GGA-PBE gives MoSiC2 (R3m) a unit-cell parameter a of 3.115 Å, a length of lattice vector c of 16.76 Å, a mass per unit volume of 5.238 g/cm³, an average distance from each atom to its closest neighbor of 1.938 Å and a min. internuclear distance of 1.881 Å. GGA-PBEsol predicts that hcp Pt (P63/mmc) has a unit-cell parameter a of 2.725 Å and a length of lattice vector c of 4.704 Å. GGA-PBE gives Al-site In (site 1 of 2) in monoclinic ordered Ga₀.₇₅Al₀.₂₅Sb (No. 6) (site fraction 1/4) a unit-cell parameter a of 10.51 Å, a length of lattice vector b of 4.404 Å, a length of lattice vector c of 10.50 Å, a mean distance between the dopant and its 4 nearest neighbours of 2.822 Å and a ΔV_atom/V_atom of 1.258 %. r²SCAN predicts that S-site Br (site 1 of 2) in trigonal ordered HgS₀.₅Se₀.₅ (No. 156) (site fraction 1/8) has a unit-cell parameter a of 4.317 Å, a length of lattice vector c of 14.13 Å, a mean distance between the dopant and its 4 nearest neighbours of 2.991 Å and a ΔV_atom/V_atom of 2.638 %. GGA-PBEsol predicts that Sb substituting for Ge (4-fold site) in SnGe4SiN8 (C2/m) (1 in 8) has a unit-cell parameter a of 10.16 Å, a length of lattice vector b of 5.914 Å, a length of lattice vector c of 5.949 Å, a mean distance between the dopant and its 4 nearest neighbours of 2.087 Å and a ΔV_atom/V_atom of 3.675 %. In the lab, Os2Si3 (Pbcn) shows a = 11.094, b = 8.927, c = 5.551 Å (diffraction, on the paper's own axes). GGA-PBEsol gives orthorhombic osmium sesquisilicide (No. 60) a unit-cell parameter a of 11.15 Å, a length of lattice vector b of 8.971 Å and a length of lattice vector c of 5.582 Å. GGA-PBE gives monoclinic ordered CdSe₀.₄Te₀.₆ (No. 8) a unit-cell parameter a of 15.13 Å, a length of lattice vector b of 4.568 Å and a length of lattice vector c of 11.17 Å. In experiments on CdSnP2 (I-42d), a = 5.9, c = 11.52 Å and the density is 4.853 g/cm³ (chalcopyrite, X-ray). r²SCAN predicts that chalcopyrite CdSnP2 (I-42d) has a unit-cell parameter a of 5.933 Å, a length of lattice vector c of 11.60 Å, a mass per unit volume of 4.769 g/cm³, an average distance from each atom to its closest neighbor of 2.536 Å and a min. internuclear distance of 2.522 Å. GGA-PBE predicts that N substituting for O in Ba2ZrTiO6 (Fm-3m) (16.7% N) has a unit-cell parameter a of 8.308 Å, a mean distance between the dopant and its 2 nearest neighbours of 2.126 Å and a ΔV_atom/V_atom of 2.089 %. GGA-PBEsol predicts that tetragonal BeZn₃O₄ (No. 121) has a unit-cell parameter a of 4.373 Å and a length of lattice vector c of 8.624 Å. GGA-PBE gives SnSi5C6 (R3) a unit-cell parameter a of 5.497 Å and a length of lattice vector c of 15.62 Å. GGA-PBEsol gives C substituting for N (site 4 of 6) in InAlN2 (Cm) (1 in 18) a unit-cell parameter a of 12.24 Å, a length of lattice vector b of 3.323 Å, a length of lattice vector c of 7.889 Å, a mean distance between the dopant and its 4 nearest neighbours of 2.056 Å and a ΔV_atom/V_atom of 0.767 %. Measurements on AlP (F-43m) find a = 5.451 Å (sphalerite, 298 K). GGA-PBE predicts that zincblende aluminum phosphide (No. 216) has a unit-cell parameter a of 5.506 Å. GGA-PBEsol predicts that Ti-site Mg in Cr3Si-type Ti₃Pt (site fraction 1/24) has a unit-cell parameter a of 4.987 Å, a mean distance between the dopant and its 14 nearest neighbours of 2.920 Å and a ΔV_atom/V_atom of 0.458 %. When Cs2TeCl6 (Fm-3m) is measured, a = 10.45 Å (J1_1 (K2PtCl6 type)) and the density is 3.501 g/cm³ (K2PtCl6 type, 298 K, pycnometry in toluene). GGA-PBE gives vacancy-ordered double perovskite cesium tellurium chloride a unit-cell parameter a of 10.77 Å, a mass per unit volume of 3.227 g/cm³, an average distance from each atom to its closest neighbor of 2.842 Å and a min. internuclear distance of 2.566 Å. GGA-PBE gives trigonal InAlNSb (No. 156) a unit-cell parameter a of 3.941 Å and a length of lattice vector c of 6.617 Å.